Simulation summary

| crystal | symmetry | method | remark | mean atomic volume [Å³/atom] | measured |
|---|---|---|---|---|---|
| dilithium peroxide | P4_2/mnm | PBEsol+D3(BJ) | doubtful: it relaxed to a cell whose proportions differ from the given one's by over 8% | 9.2 | LiO (P63/mmc): volume 8.47 Å³/atom (diffraction) |